DFT results

At the PET-OMAD-S (machine-learned potential) level, Ta₂O₅ (space group Cmmm) (ε_[100] = -3%, uniaxial) (remark: without LO-TO splitting) shows a highest phonon wavenumber at q = 0 (without LO–TO splitting) of 840 cm-1.

At the SevenNet-0 (machine-learned potential) level, ordered Ge₀.₂₅Si₀.₇₅ (space group P2/m) (-1.6% (100) biaxial strain) (remark: without LO-TO splitting) shows a highest phonon wavenumber at q = 0 (without LO–TO splitting) of 407 cm-1. In the lab, Ge0.25Si0.75 (diamond-type random alloy, Fd-3m) shows a highest zone-centre phonon of 502 cm⁻¹ (film, 300 K, Raman scattering).

At the PBEsol level, WMoO6 (space group P21) (+2.4% biaxial strain in the (001) plane, other dimensions held) (remark: without LO-TO splitting) shows a highest phonon wavenumber at q = 0 (without LO–TO splitting) of 989 cm-1.

According to PBEsol, ordered Mg₀.₅Zn₀.₅O (space group P-4m2) (at p = 12 GPa) (remark: without LO-TO splitting) has a highest phonon wavenumber at q = 0 (without LO–TO splitting) of 622 cm-1.

At the PET-MAD-S 1.6 (machine-learned potential) level, TaSiC2 (space group P3m1) (remark: without LO-TO splitting) shows a highest phonon wavenumber at q = 0 (without LO–TO splitting) of 846 cm-1.

At the r2SCAN level, Cd₃SnSe₃Te (space group P3m1) (remark: without LO-TO splitting) shows a highest phonon wavenumber at q = 0 (without LO–TO splitting) of 178 cm-1.

At the SevenNet-l3i5 (machine-learned potential) level, Hf₃W₃Zr₂C₄ (space group P3m1) (remark: without LO-TO splitting) shows a highest phonon wavenumber at q = 0 (without LO–TO splitting) of 617 cm-1.

According to PBEsol, YAgOS (space group P3m1) (remark: without LO-TO splitting) has a highest phonon wavenumber at q = 0 (without LO–TO splitting) of 479 cm-1.

At the PET-OMAD-S (machine-learned potential) level, Al₂CS (space group R3m) (ε_[11-20] = +2%, uniaxial) (remark: without LO-TO splitting) shows a highest phonon wavenumber at q = 0 (without LO–TO splitting) of 725 cm-1.

At the r2SCAN level, K₂HF (space group P4/mmm) (+2% (110) biaxial strain) (remark: without LO-TO splitting) shows a highest phonon wavenumber at q = 0 (without LO–TO splitting) of 642 cm-1.

According to GFN1-xTB (tight binding), a sheet of ordered W₀.₅Mo₀.₅SSe (biaxially strained in plane by +0.75%) (remark: without LO-TO splitting) has a highest phonon wavenumber at q = 0 (without LO–TO splitting) of 394 cm-1.

According to PBE, wurtzite GaP (space group P6₃mc) (remark: without LO-TO splitting) has a highest phonon wavenumber at q = 0 (without LO–TO splitting) of 354 cm-1. In the lab, GaP (F-43m) shows a highest zone-centre phonon of 364.8 cm⁻¹ (far-infrared ellipsometry).

According to PET-MAD-S 1.6+D3(BJ) (machine-learned potential), Cd3S2Se (space group P3m1) (-2% biaxial strain in the (0001) plane) (remark: without LO-TO splitting) has a highest phonon wavenumber at q = 0 (without LO–TO splitting) of 306 cm-1.

At the SevenNet-l3i5 (machine-learned potential) level, Na2KSe3 (space group Amm2) (remark: without LO-TO splitting) shows a highest phonon wavenumber at q = 0 (without LO–TO splitting) of 242 cm-1.

At the SevenNet-l3i5 (machine-learned potential) level, ZrSO5 (space group Pnma) (remark: without LO-TO splitting) shows a highest phonon wavenumber at q = 0 (without LO–TO splitting) of 1166 cm-1.

According to SevenNet-0 (machine-learned potential), B20 CoGe (at p = 20 GPa) (remark: without LO-TO splitting) has a highest phonon wavenumber at q = 0 (without LO–TO splitting) of 305 cm-1.

According to PET-OMat-S (machine-learned potential), In₂AlSbAs₂ (space group Imm2) (at the lattice parameters of In₂GaSbAs₂) (remark: without LO-TO splitting) has a highest phonon wavenumber at q = 0 (without LO–TO splitting) of 321 cm-1.

According to PET-MAD-S 1.6+D3(BJ) (machine-learned potential), ordered Hg₀.₅Mg₀.₅Se₀.₅Te₀.₅ (space group R3m) (remark: without LO-TO splitting) has a highest phonon wavenumber at q = 0 (without LO–TO splitting) of 255 cm-1.

At the SevenNet-0 (machine-learned potential) level, NaLiSb2F12 (space group R-3m) (remark: without LO-TO splitting) shows a highest phonon wavenumber at q = 0 (without LO–TO splitting) of 663 cm-1.

At the PBEsol level, VO₂(R) (remark: without LO-TO splitting) shows a highest phonon wavenumber at q = 0 (without LO–TO splitting) of 698 cm-1. Measurements on VO2 (low-temperature phase, P21/c) find a highest zone-centre phonon of 710 cm⁻¹ (infrared-active, E perpendicular to a_m, infrared spectroscopy).

At the EAM (force field) level, CoNiCu₂ (space group P4mm) (remark: without LO-TO splitting) shows a highest phonon wavenumber at q = 0 (without LO–TO splitting) of 301 cm-1.

At the PBEsol level, CuIr (space group P4/mmm) (remark: without LO-TO splitting) shows a highest phonon wavenumber at q = 0 (without LO–TO splitting) of 254 cm-1.

According to PET-OMat-S (machine-learned potential), B4 MgS (remark: without LO-TO splitting) has a highest phonon wavenumber at q = 0 (without LO–TO splitting) of 326 cm-1. As measured, MgS (Fm-3m) has a highest zone-centre phonon of 240 cm⁻¹ (infrared spectroscopy).

According to rev-vdW-DF2, GeC (space group P6₃/mmc) (remark: without LO-TO splitting) has a highest phonon wavenumber at q = 0 (without LO–TO splitting) of 841 cm-1.

At the PBEsol+D3(BJ) level, antifluorite Li₂Te (space group Fm-3m) (remark: without LO-TO splitting) shows a highest phonon wavenumber at q = 0 (without LO–TO splitting) of 350 cm-1.

At the PET-OMAD-S (machine-learned potential) level, ordered In₀.₄Ga₀.₆P (space group R3m) (at p = 2 GPa) (remark: without LO-TO splitting) shows a highest phonon wavenumber at q = 0 (without LO–TO splitting) of 377 cm-1.

At the PET-MAD-S 1.6 (machine-learned potential) level, hafnon (HfSiO₄) (remark: without LO-TO splitting) shows a highest phonon wavenumber at q = 0 (without LO–TO splitting) of 1000 cm-1. Measurements on it find a highest zone-centre phonon of 1018 cm⁻¹ (Raman spectroscopy).

At the PBE level, CdHgZnS₃ (space group P3m1) (remark: without LO-TO splitting) shows a highest phonon wavenumber at q = 0 (without LO–TO splitting) of 306 cm-1.

According to PET-OMAD-S+D3(BJ) (machine-learned potential), a sheet of ordered In₀.₅Ga₀.₅Te (remark: without LO-TO splitting) has a highest phonon wavenumber at q = 0 (without LO–TO splitting) of 248 cm-1.

According to PBE, Pd₂ZnBi (space group Fm-3m) (at the lattice parameters of Pd₂AgBi) (remark: without LO-TO splitting) has a highest phonon wavenumber at q = 0 (without LO–TO splitting) of 120 cm-1.

According to SevenNet-0 (machine-learned potential), MgSiO₃ (space group Imm2) (remark: without LO-TO splitting) has a highest phonon wavenumber at q = 0 (without LO–TO splitting) of 864 cm-1. In the lab, MgSiO3 (R-3) shows a highest zone-centre phonon of 802 cm⁻¹ (powder, 293 K, Raman spectroscopy).

According to MACE-MPA-0 (machine-learned potential), InGa2AlO6 (space group R3) (remark: without LO-TO splitting) has a highest phonon wavenumber at q = 0 (without LO–TO splitting) of 650 cm-1.